First-principles data

[HSE06+D3] TbMnO3 in Pnma: V/N = 11.1 A^3/atom; vs experiment: volume = 11.43 Å³/atom (diffraction)
[PBE+D3] skutterudite Ru₄LaSb₁₂: V/N = 23.5 A^3/atom